DFT (PBEsol) predicts that Ti2LaKO6 (space group P4/mmm) (relaxed from orthorhombic Amm2) has a theoretical direct band gap of 2.018 eV. rSCAN gives WMo3C4 (space group Pmm2) (remark: doubtful: it includes the strain energy of another functional's geometry) an E_form of -0.2 eV per atom. DFT (PBEsol) gives ZrGe3O8 (space group C222) (remark: doubtful) a harmonic mean of the directional hole effective masses of 2.646 m_e. rev-vdW-DF2 predicts that ordered Mg0.5Zn0.5Cl2 (space group P-4m2) has a modulus of rigidity (Hill average) of 8.86 GPa, a VRH-averaged elastic modulus E of 22.88 GPa, a second-order elastic constant C11 of 51.44 GPa, a second-order elastic constant C12 of 3.60 GPa and a second-order elastic constant C13 of 13.08 GPa. PET-MAD-S 1.6 (machine-learned potential) gives NiAs-type MoN (space group P63/mmc) (+2.4% uniaxial strain along [0001]) a V/N of 10 A^3/atom. When unstrained MoN (P63mc) is measured, the volume is 10.01 Å³/atom (diffraction). rev-vdW-DF2 predicts that ordered WSe0.5Te1.5 (space group Imm2) (Imm2 configuration, 36% heteroatomic pairs) has an E_form of -0.2 eV per atom. DFT (PBEsol) gives Ni5Pt2Fe (space group P4/mmm) (-0.75% equibiaxial strain in (001)) a strain along the (001) plane normal of 0.881 %. SevenNet-0 (machine-learned potential) gives TaBiCa2O6 (space group I4/m) (remark: without LO-TO splitting) a maximum zone-center phonon frequency (no LO-TO splitting) of 788 cm⁻¹. DFT (PBEsol) gives Sn3Mg2O5 (space group Imm2) a V/N of 16 A^3/atom. PBE+U gives CoTi2O4 (space group Fd-3m) an E_form of -2.8 eV per atom. PET-OMat-S (machine-learned potential) predicts that TiSiO4 (space group Cmmm) (-1.6% equibiaxial strain in (010)) (remark: without LO-TO splitting) has a maximum zone-center phonon frequency (no LO-TO splitting) of 859 cm⁻¹. rev-vdW-DF2 predicts that WNbS2Te2 (space group P-6m2) (+1.5% [11-20]/[0001] shear strain) has an electronic density of states near the Fermi level (within about 0.2 eV) of 0.742 states/eV per atom, an elastic strain energy of 0.280 meV/atom and a τ of 0.263 GPa. DFT (PBE) predicts that ZrAl2SrO6 (space group R32) (remark: doubtful: it includes the strain energy of another functional's geometry) has an E_form of -3.0 eV per atom. DFT (PBE) predicts that ordered MgSn0.5Si0.5N2 (space group I-4) (uniaxial [001] strain of -0.8%) has a V/N of 12 A^3/atom. DFT (r2SCAN) predicts that OsReFe2O8 (space group P2_1/m) has a maximum atom-resolved spin moment of 3.980 Bohr magnetons. DFT (PBEsol) gives CuSrOS (space group Pmmm) (lattice fixed to that of CaCuOS) (remark: doubtful) an electronic density of states near the Fermi level (within about 0.2 eV) of 0.290 states/eV per atom. GW (G0W0@PBE) gives rutile TiO2 (space group P4_2/mnm) a theoretical direct band gap of 3.166 eV. Measurements on it find a smallest direct gap of 3.2 eV (rutile). WC gives W2TaZrSi8 (space group C222) an electronic density of states near the Fermi level (within about 0.4 eV) of 0.340 states/eV per atom. DFT (PBEsol) predicts that W2N (space group I41/amd) has a V/N of 12 A^3/atom. DFT (PBEsol) gives Cu2P2Se7 (space group C2/m) a V/N of 23 A^3/atom. DFT (PBE) gives SiGe3 (space group P-4m2) a theoretical electronic band gap of 0.2 eV. DFT (PBE) gives Ba4Hf2ZrTiO12 (space group I4mm) (-1% uniaxial strain along [100]) a CBM effective mass of 0.74 m_e. CHGNet 0.3.0 (machine-learned potential) gives Mo (at p = 9 GPa) a V/N of 15 A^3/atom. Experimentally, Mo (Im-3m) at ambient pressure has a volume of 15.57 Å³/atom (diffraction). DFT (PBE) gives PtNi5 (space group Cmmm) (spins ferromagnetic) an E_form of 0.0 eV per atom.